Computed values

RhTeCl in C2/m / r2SCAN+rVV10 / D_calc: 6.33 g/cm3 / ΔE vs. competing phases: -39 meV per atom / energy of cohesion: 3.92 eV per atom
Ti2O3(CNO)2 in Cm / HSE06 / calculated energy band gap: 3.37 eV
CaMg2 in P63/mmc / isotropic Eliashberg theory in PBEsol / isotropic Eliashberg Tc: 0.0 K
LiGaSi2N4 in Pc / r2SCAN, averaged at 300 K / average effective mass of holes: 2.10 m_0
LiPO3 in Cc / r2SCAN+rVV10 / static dielectric constant κ: 3.9
TiTaOs2 in Fm-3m / PET-OMAD, quasi-harmonic to first order (on a structure that the potential relaxed and DFT didn't) / average linear thermal expansion coefficient at 300 K (machine-learning potential): 6.8 ×10⁻⁶ K⁻¹ / average coefficient of linear thermal expansion between 300 and 1000 K from a machine-learned interatomic potential: 7.1 ×10⁻⁶ K⁻¹ / MLIP-predicted mode-averaged Gruneisen parameter at T = 300 K: 2.03 / MLIP-predicted coefficient of thermal expansion αa at 300 K: 6.8 ×10⁻⁶ K⁻¹ / b-axis CTE at 300 K (ML potential): 6.8 ×10⁻⁶ K⁻¹ / thermal expansion coefficient along the c axis at 300 K from a machine-learned potential: 6.8 ×10⁻⁶ K⁻¹
foordite SnNb2O6 / r2SCAN+rVV10 with independent particles and HSE06's gap, at 589 nm / birefringence Δn at 589 nm for a photon energy below the direct gap: 0.340 / real part of the refractive index at 589 nm (provided the direct gap exceeds the photon energy): 2.65
NbVB2 in Amm2 / phonons alone in r2SCAN, at 300 K / mean free path of conduction electrons at 300 K with the r2SCAN meta-GGA: 13.2 nm
α-NaVO3 in C2/c / r2SCAN / D_calc: 2.92 g/cm3 / ΔE vs. competing phases: -63 meV per atom / energy of cohesion: 5.36 eV per atom; vs measured: density 2.91 g/cm³ (α, monoclinic, single crystal, calculated from measured cell, X-ray density)
Y2Hg3Pb3 in Pmmm / PBEsol, at 300 K with vibrations / mean atomic volume at T = 300 K from the PBEsol functional with lattice vibrations: 25.29 Å³ per atom
TlSbSe2 in Fd-3m / r2SCAN / average volume per atom: 28.5 Å³ per atom; vs measured: TlSbSe2 (Cmmm): volume 28.21 Å³/atom (diffraction)
TlH2SCl in Pmma / DD-r2SCANH with spin-orbit coupling / calculated energy band gap: 4.35 eV
ZrNb2AsTe3 in P21/m / r2SCAN+rVV10 (remark: the magnetic order is undecided) / net spin moment: 0.09 μ_B/atom
HgGaBSe4 in Pc, gap: G0W0, wavelength: 589, thickness: 500 / G₀W₀@r2SCAN / calculated Eg (G0W0, target gap for shifting the spectrum): 2.39 eV
defect chalcopyrite HgIn2Te4 / strained cells' stresses (r2SCAN+rVV10) / AMSET input longitudinal modulus: 49 GPa
KAlSiS4 in I222 / r2SCAN+rVV10 / rigidity modulus: 15.2 GPa / modulus of elasticity in tension: 37.3 GPa